{"formula": "Be9Te6Se2Br2", "sg": "P222", "xc": "r²SCAN+rVV10", "volumetric mass density [g/cm3]": 4.69, "E_hull (compound itself excluded from the hull) [meV atom⁻¹]": 29, "atomization energy per atom [eV atom⁻¹]": 3.71}
{"formula": "AcGaO3", "sg": "R-3c", "xc": "GW (G0W0 from r²SCAN)", "calculated E_gap [eV]": 5.33}
{"formula": "LaPdBi", "sg": "P4/nmm", "case": "(201)-oriented surface", "xc": "r²SCAN", "remark": "perhaps lowered by a distortion", "surface energy per unit area [J/m2]": 0.50}
{"formula": "delafossite AgInO2", "sg": "R-3m", "xc": "optB86b-vdW", "V/N [Å³/atom]": 14.9, "lab value": "volume 14.63 Å³/atom (diffraction)"}
{"formula": "Co2TaSn", "sg": "Fm-3m", "xc": "r²SCAN", "E_f [eV atom⁻¹]": -0.10}
{"formula": "4H-SiC with the addition of 1 B and 1 N and the removal of 1 C (structure 741873)", "xc": "PBEsol", "E_rel (start = 0) [eV]": -2.39}
{"formula": "Sc3Cu4Ge4", "sg": "Immm", "xc": "r²SCAN", "V/N [Å³/atom]": 15.7}
{"formula": "LiNiF4", "sg": "C2/m", "xc": "r²SCAN, with faces that a learned potential relaxed and DFT didn't", "E_form of a 5 nm particle from MLFF-relaxed slabs not re-relaxed in DFT [eV atom⁻¹]": -2.353}
{"formula": "Li3Sr3Al2P2", "sg": "R3m", "xc": "r²SCAN", "largest site-resolved magnetic moment [Bohr magnetons]": 0.06, "volume magnetization μ_0M [T]": 0.03, "abs(P(E_F)) [%]": 31, "energy change from FM to the most stable non-FM ordering [meV per magnetic atom]": 5.6}
{"formula": "BaIr2B2", "sg": "I4/mmm", "xc": "GGA-PBE", "V/N [Å³/atom]": 17.9}
{"formula": "Si: the Si(001) surface with 1 As, 2 B and 2 H added, structure ba2686", "xc": "PBEsol", "E_rel (start = 0) [eV]": -2.80}
{"formula": "ordered LiBa0.5Ca0.5H3", "sg": "Cm", "xc": "r²SCAN", "hydrogenic donor binding energy [meV]": 34.86, "effective Bohr radius of a hydrogenic donor [angstrom]": 12.6, "static dielectric constant for point-charge screening": 16.3}
{"formula": "H in Cu with 200 ppm of Y impurities at 300 °C", "xc": "GGA-PBE", "migration barrier ΔE_m [eV]": 0.355, "trap binding energy [eV]": 0.215}
{"formula": "LaIrGe", "sg": "P4/nmm", "case": "treated as non-magnetic", "xc": "r²SCAN+rVV10", "volumetric mass density [g/cm3]": 10.27, "atomization energy per atom [eV atom⁻¹]": 6.16, "density of states at the Fermi energy [per eV per atom]": 0.457}
{"formula": "Ac2BiI2", "sg": "P-3m1", "xc": "rev-vdW-DF2", "magnetic moment per atom [μB per atom]": 0.00}
{"formula": "Ni3Pd2Sb6", "sg": "P-3m1", "xc": "r²SCAN", "V/N [Å³/atom]": 19.4}